Crystal  Space group  Case  Method  Remark  Result  experiment
Zr3TiN4  Pmmm  -0.8% biaxial strain in the (010) plane  DFT (LDA)  -  electronic density of states near the Fermi level (within about 0.2 eV) 0.369 states/eV per atom  -
scandium zinc thallium carbide ScZnTlC2  P-4m2  20 GPa  LAK  doubtful  electronic density of states near the Fermi level (within about 0.2 eV) 0.028 states/eV per atom  -
B2 PtAl  Pm-3m  -  WC  -  electronic density of states near the Fermi level (within about 0.2 eV) 0.330 states/eV per atom; Fermi velocity averaged over the Fermi surface 10.11 10⁵ m/s  -
B2 RuAl  -  -  BLYP  -  electronic density of states near the Fermi level (within about 0.2 eV) 0.845 states/eV per atom; Fermi velocity averaged over the Fermi surface 5.251 10⁵ m/s  -
rocksalt HfC  Fm-3m  -  DFT-r2SCAN  -  electronic density of states near the Fermi level (within about 0.2 eV) 0.118 states/eV per atom; VRH shear modulus G 197.6 GPa; VRH-averaged elastic modulus E 470.5 GPa; C11 534.8 GPa; C12 112.5 GPa; C44 189.1 GPa  shear modulus = 179 GPa (rock salt), Young's modulus = 414 GPa, C11 = 500 GPa, C12 = 114 GPa (B1 NaCl, 298 K), C44 = 180 GPa
tantalum vanadium tungsten nitride TaVWN3  Amm2  -  DFT-r2SCAN  -  electronic density of states near the Fermi level (within about 0.2 eV) 0.414 states/eV per atom  -
ZrTiN2  P-6m2  started as P3m1  DFT-PBE  -  electronic density of states near the Fermi level (within about 0.2 eV) 0.287 states/eV per atom; energy relative to the P-6m2 phase 0.00 meV atom⁻¹  -
intermetallic CuSn3  Pm-3m  -  DFT-PBE  -  electronic density of states near the Fermi level (within about 0.2 eV) 0.441 states/eV per atom  -
TiTa2NbC4  Cmmm  +6.75% shear strain between [100] and [001]  DFT-r2SCAN  -  electronic density of states near the Fermi level (within about 0.2 eV) 0.322 states/eV per atom; strain energy 42.22 meV atom⁻¹; shear component of the stress tensor 18.58 GPa  -
intermetallic W2AuAl5  P4/mmm  -  DFT-PBEsol  doubtful  electronic density of states near the Fermi level (within about 0.2 eV) 0.200 states/eV per atom  -
MgSiPAs  R3m  -  revTPSS  -  electronic density of states near the Fermi level (within about 0.2 eV) 0.338 states/eV per atom; Fermi velocity averaged over the Fermi surface 3.423 10⁵ m/s  -
TaNbAsP  Imm2  under biaxial strain of +0.5% in the (100) plane  DFT-PBEsol  doubtful: the k-mesh, or the interpolation on it, may be too coarse  electronic density of states near the Fermi level (within about 0.2 eV) 0.147 states/eV per atom  -
tantalum niobium oxide TaNbO4  Cmmm  -  DFT (LDA)  -  electronic density of states near the Fermi level (within about 0.2 eV) 0.464 states/eV per atom  -
Si5C4Ge  R3m  -  DFT-PBEsol  doubtful  electronic density of states near the Fermi level (within about 0.2 eV) 0.128 states/eV per atom  -
intermetallic AgTaW2  Cmm2  -  DFT-PBEsol  -  electronic density of states near the Fermi level (within about 0.2 eV) 0.587 states/eV per atom; Fermi velocity averaged over the Fermi surface 4.907 10⁵ m/s; Drude ħω_p (rms average over x, y and z) 5.503 eV; product of resistivity and electron mean free path, averaged over directions 9.573 10⁻¹⁶ Ω m²  -
intermetallic AuAgIn  P63/mmc  same cell size and shape as AuNiIn  revPBE  -  electronic density of states near the Fermi level (within about 0.2 eV) 0.156 states/eV per atom  -